{"formula": "4H-GeC", "sg": "P63mc", "case": "+2% biaxial strain in the (0001) plane, other dimensions held", "xc": "MACE-MPA-0 (machine-learned potential)", "remark": "without LO-TO splitting", "top optical phonon [cm-1]": 662}
{"formula": "GeSiO4", "sg": "P21", "xc": "PBE+D3(BJ)", "volume [Å³/atom]": 15}
{"formula": "NbHfGe4", "sg": "F222", "case": "+1.5% equibiaxial strain in (001)", "xc": "GGA-PBE", "longest distance from Ge to its first shell of neighbours [Å]": 3.441, "strain normal to the (001) plane [%]": -0.736}
{"formula": "NiRh", "sg": "R-3m", "xc": "r²SCAN", "calculated band gap [eV]": 0.0}
{"formula": "MgNa2Se2", "sg": "Ibam", "case": "uniaxial strain ε = +2.4% along [001]", "xc": "GGA-PBEsol", "lowest optical phonon at the zone centre (negative if imaginary) [cm⁻¹]": -37.31, "mean electronic relative permittivity": 4.403, "long-wavelength refractive index (mean over directions)": 2.098}
{"formula": "AlRhCo", "sg": "P3m1", "xc": "LAK", "density of states within about 0.2 eV of the Fermi level [states/eV per atom]": 0.496, "mean Fermi velocity [10⁵ m/s]": 4.329, "spin polarisation near the Fermi level [%]": -15.53, "largest spin moment on one atom [μB]": 1.854}
{"formula": "BiY3O4Se2", "sg": "Amm2", "case": "+1% biaxial strain in (010), no Poisson relaxation", "xc": "DFT-LDA", "remark": "doubtful", "mean electron mass [m_e]": 0.98}
{"formula": "Ag", "sg": "Fm-3m", "xc": "DFT-LDA", "volume [Å³/atom]": 16, "experiment": "volume = 17.05 Å³/atom (293 K, diffraction)"}
{"formula": "ordered Zr0.4Ti0.6N", "sg": "R-3m", "case": "under an applied pressure of 6 GPa", "xc": "GGA-PBEsol", "density of states within about 0.2 eV of the Fermi level [states/eV per atom]": 0.380}
{"formula": "CoMoSi", "sg": "P-62m", "xc": "GGA-PBE", "energy of formation [eV/atom]": -0.4}
{"formula": "Ge2ZnO3", "sg": "C2/m", "xc": "WC", "calculated smallest direct gap [eV]": 2.067}
{"formula": "Ni (nickel)", "xc": "GGA-PBEsol", "lattice constant a [Å]": 3.463, "density [g/cm³]": 9.386, "mean distance to the nearest neighbour [Å]": 2.449, "shortest distance from Ni to another atom [Å]": 2.449, "experiment": "a = 3.52 Å (fcc, 298 K), density = 8.91 g/cm³ (fc cubic, 293 K)"}
{"formula": "ordered Hf0.2Zr0.8O2", "sg": "R-3m", "case": "under an applied pressure of 10 GPa", "xc": "MACE-MPA-0 (machine-learned potential)", "volume [Å³/atom]": 11}
{"formula": "ordered InSe0.5S0.5", "sg": "P-6m2", "xc": "GW (G₀W₀@PBE)", "calculated smallest direct gap [eV]": 1.109}
{"formula": "YPtBi (yttrium platinum bismuthide)", "sg": "F-43m", "case": "uniaxial strain ε = +1.6% along [001]", "xc": "MACE-MPA-0+D3(BJ) (machine-learned potential)", "lowest optical phonon at the zone centre (negative if imaginary) [cm⁻¹]": 118.2}
{"formula": "In2ScYN4", "sg": "R-3m", "case": "uniaxial strain ε = -3% along [11-20]", "xc": "GGA-PBEsol", "static permittivity": 44}
{"formula": "SiGeN2O", "sg": "Cc", "case": "ε = +2% along [100], all other strain components zero", "xc": "GGA-PBE", "calculated band gap [eV]": 3.4}
{"formula": "SrZrO3 (strontium zirconate)", "sg": "Imma", "xc": "GGA-PBEsol", "remark": "doubtful", "hole mass (harmonic mean over directions) [m_e]": 2.198}
{"formula": "CsLiCrO4 (cesium lithium chromate)", "sg": "F-43m", "case": "+3% biaxial strain in (111), no Poisson relaxation", "xc": "PET-MAD-S 1.6 (machine-learned potential)", "lowest optical phonon at the zone centre (negative if imaginary) [cm⁻¹]": 46.73}
{"formula": "Au3Y3Sb4", "sg": "I-43d", "case": "+2.4% equibiaxial strain in (001)", "xc": "GGA-PBEsol", "hole mass (harmonic mean over directions) [m_e]": 0.850, "energy relative to the unstrained cell [meV/atom]": 12.51, "mean in-plane stress, positive in tension [GPa]": 3.450}
{"formula": "ScGe2GaTe5", "sg": "P3m1", "case": "-1% biaxial strain in the (0001) plane", "xc": "rVV10", "strain normal to the (0001) plane [%]": 1.402}
{"formula": "Cd5SSe4", "sg": "R3m", "case": "+2% biaxial strain in the (001) plane", "xc": "MACE-MPA-0 (machine-learned potential)", "energy relative to the unstrained cell [meV/atom]": 5.107, "mean in-plane stress, positive in tension [GPa]": 1.375}
{"formula": "Hg2SeTe", "sg": "R3m", "case": "+3% biaxial strain in the (10-10) plane", "xc": "GGA-PBEsol", "calculated band gap [eV]": 0.0}
{"formula": "wurtzite ZnS", "sg": "P63mc", "case": "+2% biaxial strain in the (0001) plane", "xc": "GW (G₀W₀@PBE)", "calculated band gap [eV]": 3.0, "experiment": "unstrained ZnS (2H, P63mc): band gap = 3.91 eV (2 K, gap at Gamma)"}
{"formula": "1T-titanium diselenide", "sg": "P-3m1", "case": "-0.5% equibiaxial strain in (0001)", "xc": "PBE+D3(BJ)", "lowest optical phonon at the zone centre (negative if imaginary) [cm⁻¹]": 140.4}
{"formula": "ordered Ge0.25Si0.75", "sg": "C2/m", "case": "uniaxial strain ε = -0.75% along [100]", "xc": "GGA-PBE", "volume [Å³/atom]": 21}
{"formula": "PdNiCo10Fe2Mn2", "sg": "I4/mmm", "case": "+2% equibiaxial strain in (001)", "xc": "GGA-PBEsol", "net moment [μB/atom]": 1.4}
{"formula": "ordered Cd0.5Zn0.5S", "sg": "P3m1", "case": "+2.4% biaxial strain in (10-10), no Poisson relaxation", "xc": "GGA-PBE", "hole mass (harmonic mean over directions) [m_e]": 0.457, "energy relative to the unstrained cell [meV/atom]": 10.00, "mean in-plane stress, positive in tension [GPa]": 3.030}
{"formula": "AlGaInSb3", "sg": "P3m1", "case": "ε = +3.6% along [11-20], all other strain components zero", "xc": "GGA-PBEsol", "remark": "without LO-TO splitting", "top optical phonon [cm-1]": 302}
{"formula": "FeMnSr2O6", "sg": "P4/mmm", "xc": "GGA-PBEsol", "elastic constant C13 [GPa]": 104.2, "elastic constant C33 [GPa]": 293.2, "elastic constant C44 [GPa]": 112.7, "largest spin moment on one atom [μB]": 2.791, "Poisson's ratio (Hill average)": 0.238, "longitudinal speed of sound in a polycrystal [km/s]": 7.314}
{"formula": "Mo3SSe3Te2", "case": "two-dimensional crystal, strained +1% along both in-plane axes", "xc": "HSE06@PBE", "remark": "doubtful", "ionization energy [eV]": 5.4}
{"formula": "NiIrSi2", "sg": "Pmm2", "case": "+1% equibiaxial strain in (001)", "xc": "optB88-vdW", "calculated band gap [eV]": 0.0}